First-principles data

crystal	space group	experiment	theory	cell volume per atom [Å³ per atom]
Rh$_{4}$GeSb$_{3}$	#6	-	r²SCAN	17.8
Sr6Cu(CN2)2N3	P21/c	-	r²SCAN	17.4
Zr2Mo	Fd-3m	-	r²SCAN	20.6
Ti-Mo-In compound Ti$_{5}$MoIn$_{2}$	#139	-	r²SCAN	17.8
PbH$_{4}$Se	#63	-	r2SCAN+rVV10	17.1
monoclinic C3H8CaNO7P	P21, no. 4	-	r2SCAN+rVV10	9.0
MgZn2-type KAg$_{2}$	-	-	r²SCAN	24.1
Ba-Pd-Ga compound BaPd$_{2}$Ga$_{2}$	#15	-	r²SCAN	22.3
CuTeSe2	Cm	-	r2SCAN+rVV10	25.2
C$_{6}$H$_{4}$Br$_{2}$O	#14	volume = 13.47 Å³/atom (150 K, diffraction)	r2SCAN+rVV10	12.9
Tl2Rh2PuO6	C2/m	-	r²SCAN	15.7
Ag$_{3}$IrF$_{7}$ (silver iridium fluoride)	#8	-	r²SCAN	14.5
Au-Zn-Al compound Au$_{5}$Zn$_{5}$Al	#2	-	r²SCAN	16.4
orthorhombic Fe2CeGeN	Cmcm, no. 63	-	r²SCAN	14.9
Zr4C2TeSe	P-6m2	-	r²SCAN	17.4
Na$_{2}$AsH	#107	-	r²SCAN	21.6
In$_{2}$WO$_{6}$ (indium tungsten oxide)	#13	-	r²SCAN	12.1
Sc-Ru-In compound ScRuIn$_{3}$	#221	-	r²SCAN	19.9
BaAu$_{2}$SnSe$_{4}$ (barium gold tin selenide)	#23	-	r2SCAN+rVV10	28.8
CaCrNpO6	P-31c	-	r2SCAN+U	13.3
BaYPt$_{2}$P$_{2}$ (barium yttrium platinum phosphide)	#164	-	r²SCAN	21.5
BaMg2Ga3	Cmcm	-	r²SCAN	24.4
Zr$_{6}$BP$_{2}$	#189	-	r²SCAN	18.0
AgCu$_{2}$GeS$_{4}$	#121	-	r²SCAN	19.3
CaCuP (calcium copper phosphide)	#187	-	r²SCAN	18.5
Pu3I7Cl	P3m1	-	r2SCAN+rVV10	42.5
Nb-Co-Pd compound NbCoPd	#63	-	r²SCAN	14.4
Sc-Fe-Sn compound Sc$_{8}$FeSn$_{2}$	#71	-	r²SCAN	22.0
Tm-Rh-Al compound TmRhAl	#62	-	r²SCAN	18.4
CaSc3Pd4	P4/mmm	-	r²SCAN	18.8
Sc4Pd2CuAu	R-3m	-	r²SCAN	18.1
C12H11HgI2N3O2	P-1	-	r2SCAN+rVV10	12.5